V₂AuO₆ in #2 by r2SCAN+U => theoretical VBM–CBM gap 1.1 eV
GdAlO3 in Ia-3 by r2SCAN => theoretical VBM–CBM gap 4.3 eV; vs observed: GdAlO3 (Pnma): optical gap = 7.08 eV (host exciton energy)
Ni₂Co in #166 by r2SCAN => theoretical VBM–CBM gap 0.0 eV
ordered GeTe₀.₅Se₀.₅ in #11 by HSE06 => theoretical VBM–CBM gap 0.5 eV